When NaAg(BF4)2 (space group R-3) is calculated with r2SCAN, the mean Bader basin volume (Na) is 8.5 Å³, the mean Bader basin volume (Ag) is 19.6 Å³, the mean Bader basin volume (B) is 1.0 Å³ and the mean Bader basin volume (F) is 13.3 Å³.

When NiCu3 (space group Pmmn) is calculated with r2SCAN, the colour CIELAB (L*) is 83, the colour CIELAB (a*) is 0.00, the colour CIELAB (b*) is 3 and the colour CIELAB (C*) is 3.

When TaMn3 (space group P3m1) is calculated with r2SCAN, the log moment slope with log volume is 1.87 and the hydrostatic bulk modulus is 104 GPa.

Measurements on Bi3O4Br (Pnna) find a volume of 19.23 Å³/atom (diffraction). We ran r2SCAN on Bi3O4Br (space group Pnna) and found that its volume is 19.9 Å³/atom.

When LaCuGaAl (space group R3m) is calculated with r2SCAN, the highest NQR line (Al) is 0.142 MHz.

When the 237Np Mössbauer spectrum of Na3NpO4(OH)2·2H2O (space group P21/c) is calculated with r2SCAN, the isomer shift against NpAl2 (Np) is -79 mm/s, the quadrupole coupling (Np) is -137.88 mm/s, the field gradient Vzz (Np) is -70.5 ×10²¹ V/m² and the field gradient's asymmetry (Np) is 0.34.

When ZnTa2N4 (space group Fd-3m) is calculated with r2SCAN, the elastic constant (C11) is 352 GPa, the elastic constant (C12) is 158 GPa and the elastic constant (C44) is 154 GPa.

When Ta3Rh2Ir (space group P4/mmm) is calculated with r2SCAN, the colour CIELAB (L*) is 78, the colour CIELAB (a*) is -3, the colour CIELAB (b*) is -2 and the colour CIELAB (C*) is 4.

When K4Y3SbSe8 (space group R-3m) is calculated with r²SCAN+rVV10, the electrons per atom (filled shells, K 3p) is 6.0, the band centre from the valence band top (filled shells, K 3p) is -13.50 eV, the electrons per atom (filled shells, Y 4d) is 1.7, the electrons per atom (filled shells, Sb 5s) is 1.9, the band centre from the valence band top (filled shells, Sb 5s) is -7.75 eV and the electrons per atom (filled shells, Sb 5p) is 2.3.

When the 121Sb Mössbauer spectrum of Pt9Al2Sb (space group P4/mmm) is calculated with r2SCAN, the isomer shift against InSb (Sb) is 0.30 mm/s, the quadrupole coupling (Sb) is -2.44 mm/s, the field gradient Vzz (Sb) is 5.57 ×10²¹ V/m² and the field gradient's asymmetry (Sb) is 0.00.

When Sc3Pd3In2Sn (space group Amm2) is calculated with r2SCAN, the absorption of a small sphere in water (400 to 700 nm) is 15 μm²/μm³ and the absorption of a small sphere in water (700 to 1350 nm) is 3.6 μm²/μm³.

We ran r2SCAN on Na2HgCdF6 (space group P21/c) and found that its mean Bader basin volume (Na) is 8.6 Å³, its mean Bader basin volume (Hg) is 18.8 Å³, its mean Bader basin volume (Cd) is 14.3 Å³ and its mean Bader basin volume (F) is 15.5 Å³.

When Zr3Co2Rh (space group P4/mmm) is calculated with r2SCAN, the magnetisation is 0.29 T and the spin polarisation at Fermi level is 47 %.

When NaCaYH6 (space group P-6) is calculated with r2SCAN, the nearest neighbours (Y–H) is 2.23 Å, the nearest neighbours (Na–H) is 2.24 Å and the nearest neighbours (Ca–H) is 2.29 Å.

We ran r2SCAN on In8Ga3Sn4 (space group P-4m2) and found that its electrons per atom (filled shells, In 5s) is 1.3, its band centre from the Fermi level (filled shells, In 5s) is -4.45 eV, its electrons per atom (filled shells, In 5p) is 1.6, its band centre from the Fermi level (filled shells, In 5p) is -3.84 eV, its electrons per atom (filled shells, Ga 4s) is 1.3 and its band centre from the Fermi level (filled shells, Ga 4s) is -5.43 eV.

When BaAg7Zn5 (space group Imm2) is calculated with r2SCAN, the states at the Fermi level per eV per atom of its element (Ba 5d) is 0.96, the states at the Fermi level per eV per atom of its element (Ag 4d) is 0.044 and the states at the Fermi level per eV per atom of its element (Zn 3d) is 0.007.

When C4H10BClN2O (P-1) is measured, the volume is 10.04 Å³/atom (173 K, diffraction). We ran r²SCAN+rVV10 on C4H10BClN2O (space group P-1) and found that its volume is 9.5 Å³/atom.

When RbNaLiAs (space group R3m) is calculated with r²SCAN+rVV10, the field gradient Vzz (As) is 7.60 ×10²¹ V/m², the field gradient's asymmetry (As) is 0.00, the quadrupole coupling size (As) is 57.1 MHz and the highest NQR line (As) is 28.6 MHz.

When Rb2Se5 (space group P212121) is calculated with r²SCAN+rVV10, the elastic constant (C11) is 27.9 GPa, the elastic constant (C12) is 10.1 GPa, the elastic constant (C13) is 8.5 GPa, the elastic constant (C22) is 33.5 GPa, the elastic constant (C23) is 9.5 GPa and the elastic constant (C33) is 27.2 GPa.

We ran r2SCAN on Y5AuZn2 (space group I4/mcm) and found that its colour CIELAB (L*) is 81, its colour CIELAB (a*) is 1, its colour CIELAB (b*) is 8 and its colour CIELAB (C*) is 8.

We ran r2SCAN on K4BaV6O18 (space group R3c) and found that its nearest neighbours (V–O) is 1.64 Å, its nearest neighbours (K–O) is 2.74 Å and its nearest neighbours (Ba–O) is 2.77 Å.

When La2FeRuSi2 (space group P-4m2) is calculated with r2SCAN, the log moment slope with log volume is 0.83 and the hydrostatic bulk modulus is 57.6 GPa.

When LiGdCr2O8 (space group I-4m2) is calculated with r2SCAN, the electrons per atom (filled shells, Gd 5d) is 1.1, the band centre from the valence band top (filled shells, Gd 5d) is -2.81 eV, the electrons per atom (filled shells, Gd 4f) is 7.1, the band centre from the valence band top (filled shells, Gd 4f) is -2.03 eV, the electrons per atom (filled shells, Cr 3d) is 3.9 and the band centre from the valence band top (filled shells, Cr 3d) is -3.69 eV.

When CaNb4Se8 (space group C2/m) is calculated with r2SCAN, the mean Bader basin volume (Ca) is 14.5 Å³, the mean Bader basin volume (Nb) is 14.0 Å³ and the mean Bader basin volume (Se) is 30.9 Å³.